Ni5Ge3 (No. 15), (100) biaxial strain, ε = -2% by DFT (PBEsol) -> average DOS within approximately ±0.4 eV of the Fermi level 0.517 states/eV per atom, strain energy 9.038 meV atom⁻¹, avg. in-plane stress (+ = tension) -5.974 GPa
C15 CaPd2 by DFT (PBEsol) -> νH 0.322, polycrystalline longitudinal sound velocity 4.695 km s⁻¹, shear sound speed (polycrystalline) 2.407 km s⁻¹, Debye characteristic temperature from elastic data 304.4 K
Re3Te2Se2Br, two-dimensional structure, +0.5% equibiaxial in-plane strain by DFT (PBE) -> conduction band minimum below the vacuum level 5.0 eV
tungsten diselenide, two-dimensional structure by SCAN -> conduction band minimum below the vacuum level 3.6 eV
epsilon-Ag3Sn (No. 59), (001) biaxial strain, ε = +1.2% by DFT (PBEsol) -> avg. in-plane stress (+ = tension) 1.419 GPa
SrZnOTe (No. 63) by revPBE+D3(BJ) -> CBM effective mass 0.19 m₀
ScAlO3 (I4/mcm), at 4 GPa by DFT (PBEsol) -> theoretical lowest direct band-gap energy E_dir 2.712 eV
HfW2TiO8 (No. 10), (001) biaxial strain, ε = +2.4% by DFT (PBE) -> average DOS within approximately ±0.4 eV of the Fermi level 0.590 states/eV per atom
β-TaNO (No. 14), (001) biaxial strain, ε = -1.5% by PET-MAD-S 1.6 (machine-learned potential) -> atomic volume 10 Å³/atom; vs observed: unstrained TaNO (P21/c): volume 10.66 Å³/atom (diffraction)
LuYOsMg (No. 216), uniaxially strained by -0.8% along [110] by PET-OMat-S (machine-learned potential) -> strain energy 0.334 meV atom⁻¹, axial stress under uniaxial loading (tensile positive) -0.617 GPa
ScGaO3 (No. 194) by GLLB-SC -> CBM effective mass 0.42 m₀
δ-titanium nitride, uniaxially strained by +1% along [110] by DFT (PBEsol) (remark: without LO-TO splitting) -> highest optical phonon frequency at Γ 540 cm⁻¹